- tetragonal sodium tetrahydroaluminate (I4$_{1}$/a), -4.5% isotropic strain within the (001) plane: LDA calculated smallest direct gap 4.470 eV
- trigonal zirconium disulphide (P$\bar{3}$m1): LDA calculated smallest direct gap 1.303 eV
- monoclinic GeN$_{4}$Si$_{2}$ (Cc), -0.8% [100] uniaxial strain: GFN1-xTB (tight binding) calculated smallest direct gap 3.693 eV
- platinum ditelluride, sheet: HSEsol calculated smallest direct gap 1.500 eV
- trigonal HSi (P$\bar{3}$m1), -2% isotropic strain within the (0001) plane: HSE06@PBE calculated smallest direct gap 3.016 eV
- Mo$_{2}$SeTe$_{3}$, sheet, -0.5% in-plane uniaxial strain perpendicular to the shortest lattice vector: PBEsol calculated smallest direct gap 1.247 eV
- rhombohedral AlGaLu$_{2}$O$_{6}$ (R3): r²SCAN calculated smallest direct gap 4.248 eV
- cubic ceric oxide, +1.5% isotropic strain within the (111) plane: HSE06 calculated smallest direct gap 3.696 eV; vs measured: unstrained CeO2 (cubic fluorite, Fm-3m): smallest direct gap 3.27 eV (powder, UV-vis absorption)
- orthorhombic O$_{6}$Si$_{2}$Zr (C222), -2% [100] uniaxial strain: HSE06@PBE calculated smallest direct gap 6.889 eV
- orthorhombic BaHfO$_{6}$PbZr (Pmmm): GW (G₀W₀@PBE) calculated smallest direct gap 4.433 eV
- rhombohedral In$_{2}$N$_{4}$ScY (R$\bar{3}$m), -1.5% [11$\bar{2}$0] uniaxial strain: PBEsol0 calculated smallest direct gap 3.600 eV
- monoclinic BaBiO3 (C2/m), -0.5% uniaxial strain along [010]: r²SCAN calculated smallest direct gap 1.263 eV